Simulation summary

| crystal | space group | system | expt. | theory | remark | result |
|---|---|---|---|---|---|---|
| AgCo(SeO3)2 | P21/c | - | - | r2SCAN+U | - | cell volume per atom 12.6 Å³/atom |
| NiCo4B | Cmcm | double counting: fixed, bands: pbesol, kelvin: 600 | - | PBEsol+DMFT at 600 K with a fixed double counting | - | spectral weight on magnetic ions normalised to the total at the poorer edge of the DMFT energy gap, assigned 0 if there is no gap or a broad band sets it 0.00 %; DMFT average long-lived local moment per Co atom 1.12 μ_B |
| NiCoSi4 | R-3m | - | - | r²SCAN | - | E_form -0.42 eV per atom |
| AlMnSiPS3 | P3m1 | - | - | r2SCAN+rVV10, by a search for non-collinear orders | - | net magnetisation with non-collinear spins allowed 0.00 μB per formula unit |
| VN | P63/mmc | - | VN (Fm-3m): bulk modulus = 267.7 GPa (film, from elastic constants measured by line-focus acoustic microscopy) | r²SCAN | - | incompressibility 348 GPa |
| RhOF | Pmn21 | light: 405, lifetime: 1, gap: HSE06, bands: semilocal | - | a photovoltaic cell's simulation (drift-diffusion, with HSE06's gap and AMSET on r2SCAN's bands) | - | power conversion efficiency under 405 nm laser illumination 44.9 %; Voc under 405 nm laser irradiation 1.56 V; short-circuit current density Jsc normalized to laser irradiance at 405 nm 327 mA/W; FF (laser, λ = 405 nm) 88 % |
| HfInSbS5 | Pnma | - | - | r2SCAN+rVV10 | - | E_form -0.96 eV per atom |
| MnRhO5Se | P-1 | - | - | r2SCAN+U+rVV10 | - | calculated density 5.29 g cm⁻³; decomposition energy ΔEd (compound minus competing phases) 94 meV per atom |
| Zr4PtSi4 | C2/m | - | - | the RPA on formation and cohesion (on r2SCAN's orbitals) | from hcp Zr | formation energy E_f at the RPA level -0.97 eV per atom |
| Ga5Fe3O12 | Pm | - | - | r²SCAN | - | calculated density 5.46 g cm⁻³; decomposition energy ΔEd (compound minus competing phases) 33 meV per atom; cohesion energy 5.02 eV per atom |
| K2[B(OH)3](C4H2O4) | P212121 | - | - | r²SCAN | - | calculated energy gap 4.18 eV |
| Cu2PtCo2 | Cmmm | - | - | r²SCAN | - | cell volume per atom 12.1 Å³/atom |
| CuTiSbS4 | P21/m | - | - | r2SCAN+rVV10 | - | E_form -0.79 eV per atom |
| MgCN2 | R-3m | - | - | r²SCAN | - | calculated density 2.46 g cm⁻³; decomposition energy ΔEd (compound minus competing phases) -317 meV per atom; cohesion energy 5.48 eV per atom |
| LaAgMgSe3 | Amm2 | - | - | r2SCAN+rVV10 | - | E_form -1.47 eV per atom |
| ScZn2LiS4 (110) | Pmn21 | - | - | r2SCAN+rVV10 | - | ionization energy 6.68 eV |